At the HISS level, CAsF₅N₂OTe₂ (P2₁/c) (remark: doubtful) shows a directional harmonic mean hole mass ⟨1/m$_h$*⟩⁻¹ of 4.087 m_0.

As measured, unstrained CaPdBN (tetragonal, P4/nmm) has a = 3.774, c = 7.609 Å. At the DFT (r2SCAN) level, tetragonal CaPdBN (P4/nmm) (+3% biaxial strain in the (110) plane) shows a lattice parameter a of 3.803 angstrom, a unit-cell edge length c of 7.837 angstrom, a theoretical density of 5.025 g/cm^3, a nearest-neighbor distance averaged over all atoms of 1.884 angstrom, a distance from boron to the closest atom in its first coordination shell of 1.371 angstrom and a maximum distance from B to its first-shell neighbors of 1.371 angstrom.

At the DFT (LDA) level, TaReTe4 (Pmmn) shows a mean atomic volume of 24.2 Å^3/atom.

At the non-SCC DFTB (tight binding) level, Si5C3 (P-4m2) shows a mean atomic volume of 14.6 Å^3/atom.

In the lab, unstrained TaRu (P4/mmm) shows a volume of 15.96 Å³/atom (diffraction). At the PET-OMat-S (machine-learned potential) level, β′-TaRu (+0.75% uniaxial strain along [001]) shows a mean atomic volume of 16.0 Å^3/atom.

At the PET-OMat-S (machine-learned potential) level, tetragonal MnCoLi$_2$ (P4/mmm) shows a lowest zone-centre optic mode frequency (negative when imaginary) of 142.8 cm-1.

According to optB86b-vdW+SOC, LuAuAg (I4mm) has a computed electronic band gap of 0.00 eV.

According to DFT-PBEsol, Al5N3PAs (R3m) (at 15 GPa) has a mean atomic volume of 12.4 Å^3/atom.

At the DFT (r2SCAN) level, HfNbGaC (P-6m2) shows a mean atomic volume of 15.2 Å^3/atom.

At the DFT-PBEsol level, tetragonal Cu$_5$Zn$_2$Ga (I4/mmm) (+3.6% uniaxial strain along [110]) shows a mean density of states in a window of roughly ±0.2 eV centred on E$_F$ of 0.271 states/eV per atom, an E(ε) − E(0) of 2.329 meV per atom and a longitudinal stress in uniaxial tension (+) or compression (−) of 1.674 GPa.

According to HSE06+D3(BJ), monoclinic Hf$_2$NbTe$_6$ (C2/m) has a mean density of states in a window of roughly ±0.2 eV centred on E$_F$ of 0.380 states/eV per atom.

At the DFT-PBEsol level, trigonal ZrCr$_3$Al$_2$C$_2$ (P3m1) shows a lowest zone-centre optic mode frequency (negative when imaginary) of 92.39 cm-1.

At the DFT-PBEsol level, Sr2NiTaO6 (Fm-3m) (spins ferromagnetic) shows a formation energy per atom of -2.55 eV per atom.

At the LDA (VWN) level, MoAl12 (Im-3) shows a mean density of states in a window of roughly ±0.4 eV centred on E$_F$ of 0.339 states/eV per atom.

At the mBJ level, Cd2LuSbO6 (C2/m) shows a m$_e$* of 0.35 m_0.

In the lab, TiRuSi (Ima2) shows a volume of 14.16 Å³/atom (diffraction). At the DFT-PBEsol level, orthorhombic TiRuSi (Pnma) shows a mean atomic volume of 14.2 Å^3/atom.